Calculated properties

Ag1 In2 P1 Se2 (I4̄m2), +1% biaxial strain in the (001) plane, other dimensions held
functional: HSE06
remark: without LO-TO splitting
highest optical phonon frequency at Γ: 311 cm⁻¹

Cd1 In1 Sb1 Se1 (R3m)
functional: PBEsol
remark: without LO-TO splitting
highest optical phonon frequency at Γ: 185 cm⁻¹

3R-TaS₂, +2% biaxial strain in the (0001) plane, other dimensions held
functional: rVV10
remark: without LO-TO splitting
highest optical phonon frequency at Γ: 378 cm⁻¹
experimental value: unstrained TaS2 (2H, P63/mmc): highest zone-centre phonon = 400 cm⁻¹ (Raman spectroscopy)

Ag2 As1 Nb1 O6 (P1̄)
functional: PBEsol
remark: without LO-TO splitting
highest optical phonon frequency at Γ: 873 cm⁻¹

Ni-Fe compound NiFe₃ (Pmmm)
functional: MACE-MPA-0 (machine-learned potential)
remark: doubtful: it relaxed to a cell whose proportions differ from the given one's by over 8%; without LO-TO splitting
highest optical phonon frequency at Γ: 205 cm⁻¹

hexagonal perovskite Ba₅Ta₄O₁₅, -1.6% uniaxial strain along [1-100]
functional: r²SCAN
remark: without LO-TO splitting
highest optical phonon frequency at Γ: 869 cm⁻¹

Co1 Ge1 Ni1 Si3 (R3m), -0.8% uniaxial strain along [0001]
functional: r²SCAN
remark: without LO-TO splitting
highest optical phonon frequency at Γ: 392 cm⁻¹

Hf-Zr-Al compound HfZr₂Al (P4/mmm)
functional: rVV10
remark: without LO-TO splitting
highest optical phonon frequency at Γ: 244 cm⁻¹